Computed values

crystal & symmetry & lab value & method & remark & result \\
\hline
NbSnS$_2$Se$_2$ & P$\bar{3}$m1, #164 & - & HSE06+D3(BJ) & - & incompressibility 50 GPa \\
Ir$_{10}$CoNi & I4/mmm, #139 & - & HSE06 & doubtful & V/N 13.7 Å³ per atom \\
Cr$_6$Al$_2$GaC$_3$ & C2/m, #12 & - & PBEsol+DMFT & - & largest screened d-shell local moment in the paramagnetic phase 0.526 Bohr magnetons; largest instantaneous d-electron local moment 1.974 Bohr magnetons; QP mass enhancement 1.434 \\
2H-YCuO$_2$ & - & a = 3.522, c = 11.42 Å (powder) & PBEsol & - & unit cell dimension a 3.512 Å; c-axis lattice parameter 11.29 Å; ρ 5.082 g/cc; mean nearest-neighbor separation 1.921 Å; Y–neighbour distance averaged over the 6 closest atoms 2.268 Å \\